formula	symmetry	system	method	remark	highest-frequency Γ mode without LO–TO splitting [cm⁻¹]	expt.
Cd2HgS3	I-4m2	-	PBE	without LO-TO splitting	289	-
beta-Si3N4	P63/m	+2.25% strain applied along the [0001] axis	non-SCC DFTB (tight binding)	without LO-TO splitting	1119	unstrained Si3N4 (P63/m): highest zone-centre phonon = 1047 cm⁻¹ (Raman)
Al3CuPd3Pt	P4mm	-	PET-OMat-S (machine-learned potential)	without LO-TO splitting	308	-
HfN	P63/mmc	-	PET-MAD-S 1.6 (machine-learned potential)	without LO-TO splitting	631	-
HgCdSSe	P3m1	-1.5% strain applied along the [11-20] axis	PBE	without LO-TO splitting	234	-
ordered Si0.5Sn0.5	Imm2	-	PBE	without LO-TO splitting	378	-
Mo2W	P-3m1	-	r2SCAN	without LO-TO splitting	242	-
chalcopyrite SnZnAs2	I-42d	P = 6 GPa	r2SCAN	without LO-TO splitting	274	-
HfGeSi2O8	C2/m	-	PET-MAD-S 1.6 (machine-learned potential)	without LO-TO splitting	880	-
zincblende InN	-	ε_biax = -1% in the (001) plane	PET-OMat-S (machine-learned potential)	without LO-TO splitting	446	InN (F-43m): highest zone-centre phonon = 457 cm⁻¹ (film, Raman scattering)
Ta2NbWRu4	P4mm	-	PET-MAD-S 1.6 (machine-learned potential)	without LO-TO splitting	208	-
RuMo3CN3	P3m1	-	SevenNet-l3i5 (machine-learned potential)	without LO-TO splitting	700	-
ordered Sn0.25Si0.25Ge0.5	P3m1	ε_biax = +3% in the (0001) plane	r2SCAN	without LO-TO splitting	353	-
ilmenite-type NbLiO3	R-3	-	PBEsol	without LO-TO splitting	774	highest zone-centre phonon = 738 cm⁻¹ (powder, Raman scattering)
antifluorite Li2Te	-	P = 2 GPa	r2SCAN	without LO-TO splitting	329	-
Mo7Ta	C2/m	-	RPBE	without LO-TO splitting	255	-
cubic ScN	-	-	PBE	without LO-TO splitting	292	ScN (Fm-3m): highest zone-centre phonon = 340.7 cm⁻¹ (film, spectroscopic ellipsometry)
PbSnSbCl	R3m	-1% biaxial strain in the (0001) plane	PBEsol	without LO-TO splitting	135	-
MoTa	Cmmm	ε_biax = +1.5% in the (100) plane	PET-OMat-S (machine-learned potential)	without LO-TO splitting	197	-
TiSi2O6	C222	-	PBE	without LO-TO splitting	1130	-
rutile GeO2	-	shear strain of +2.25% between the [100] and [001] directions	PBEsol	without LO-TO splitting	819	unstrained GeO2 (rutile, P42/mnm): highest zone-centre phonon = 870 cm⁻¹ (B2g Raman)
Rb2TeBr6	Fm-3m	with the lattice vectors of Rb2TeCl6	PBEsol	without LO-TO splitting	230	-
ZrSiO4	F-43m	P = 5 GPa	r2SCAN	without LO-TO splitting	1132	ZrSiO4 (zircon, tetragonal, I41/amd) at ambient pressure: highest zone-centre phonon = 1008 cm⁻¹ (Raman spectroscopy)
half-Heusler NiTiSi	-	-	r2SCAN	without LO-TO splitting	342	-
perovskite TaKO3	-	ε_biax = +0.8% in the (111) plane	PBE	without LO-TO splitting	499	unstrained TaKO3 (Pm-3m): highest zone-centre phonon = 543 cm⁻¹ (powder, 300 K, infrared reflectivity)
Li3N	P6/mmm	-	PBE	without LO-TO splitting	668	-
B2PN	P-4m2	-	PBE	without LO-TO splitting	895	-
MoTa3	P4/mmm	-	LDA	without LO-TO splitting	206	-
LiPbN	P42/mmc	-	PBE	without LO-TO splitting	721	-
MoWS2Se2	P-6m2	-	PET-OMAD-S+D3(BJ) (machine-learned potential)	without LO-TO splitting	452	-
BaLiH3	Pm-3m	-	PBEsol	without LO-TO splitting	932	-
rutile TiO2	-	ε_biax = +0.75% in the (001) plane	PBEsol	without LO-TO splitting	783	unstrained TiO2 (P42/mnm): highest zone-centre phonon = 828 cm⁻¹ (300 K, polarised Raman)